Calculated properties

Formula	Space group	System	Functional	Remark	Result	experimental value
Al<sub>2</sub>GaInSc<sub>8</sub>N<sub>12</sub>	P-1, no. 2	-1.5% biaxial strain parallel to (001)	PBE	-	mean atomic volume 11 Å^3/atom	-
Sr<sub>2</sub>CaMoO<sub>6</sub> (strontium calcium molybdenum oxide)	Fm-3m, no. 225	-	LDA	-	calculated direct gap E<sub>g</sub>,dir 2.058 eV	Sr2CaMoO6 (P21/c): optical gap = 2.7 eV (at room temperature, from the onset of optical absorption)
SnCd2F6	Cmmm	-	PET-MAD-S 1.6 (machine-learned potential)	-	mean atomic volume 14 Å^3/atom	-
GeSi<sub>3</sub>O<sub>8</sub>	P2/m, no. 10	-1.6% uniaxial deformation along [100]	PBEsol	-	harmonic mean of the directional hole effective masses 1.248 m0; ΔE vs. the undeformed cell 2.014 meV per atom; σ<sub>uniaxial</sub> (tensile > 0) -4.548 GPa	-
rock-salt EuO	-	-1% uniaxial deformation along [111]	PBE+U	-	total magnetic moment per atom 3.5 μB per atom	unstrained EuO (Fm-3m): saturation moment per atom = 3.4 μB (ground state)
ScCu<sub>2</sub>GaO<sub>4</sub> (scandium copper gallium oxide)	P-3m1, no. 164	(0001) in-plane biaxial strain of +3%, no out-of-plane cell relaxation	r2SCAN	-	electron effective mass m* 0.48 m0	-
La2O3	P6/mmm	started as P-62m	PBE+D3(BJ)	-	calculated direct gap E<sub>g</sub>,dir 2.044 eV	La2O3 (C-form, Ia-3): optical gap = 5.6 eV (film, onset of strong absorption, UV absorption edge)
LaMnSi<sub>2</sub> (lanthanum manganese silicide)	Cmcm, no. 63	-	PBEsol	-	mean atomic volume 18 Å^3/atom	volume = 18.86 Å³/atom (293 K, diffraction)
ferruccite (NaBF4)	Cmcm	-	HSE06	-	calculated direct gap E<sub>g</sub>,dir 10.57 eV	-
BiRuFe<sub>2</sub>O<sub>6</sub> (bismuth ruthenium iron oxide)	R3, no. 146	-	SevenNet-l3i5 (machine-learned potential)	without LO-TO splitting	ω<sub>max</sub>(Γ) 544 cm-1	-
Fe<sub>2</sub>HfO<sub>4</sub> (iron hafnium oxide)	Fd-3m, no. 227	-	PBE	-	crystal density 6.972 g/cc; avg. NN distance r<sub>NN</sub> 2.027 angstrom; lattice parameter a 8.771 angstrom; average distance from the Hf site to its 4 nearest neighbors 1.979 angstrom	-
Ag2Sb8O21	C2/m	-	r2SCAN	doubtful: the result may have an error that comes from the set-up or the analysis	avg. 1NN shell distance (Sb site) 2.064 angstrom	-